Calculated properties

Within r2SCAN, Al5PtTi (P4/mmm) is found to have a cell volume per atom of 16.3 A^3/atom. Within r2SCAN, Na3Ga3Te2O12 (Ia-3d) is found to have a cell volume per atom of 11.8 A^3/atom. Sn2AuPtLa (P2_1/m) was studied in r2SCAN, where its cell volume per atom equals 23.4 A^3/atom. BeBaSiO2F4 (P-1) was studied in r2SCAN, where its cell volume per atom equals 14.3 A^3/atom. Experimentally, Cu2S (P43212) has a volume of 15.02 Å³/atom (diffraction). Cu2S (P6_3/mmc) was studied in HSE06+D3, where its cell volume per atom equals 14.2 A^3/atom. Within r2SCAN, chalcopyrite LiInSe2 (I-42d) is found to have a cell volume per atom of 26.3 A^3/atom. Hg2Rh4Mg5 (R-3m) was studied in r2SCAN, where its cell volume per atom equals 16.0 A^3/atom. Li2Mg3Ni (P-3m1) was studied in r2SCAN, where its cell volume per atom equals 16.9 A^3/atom.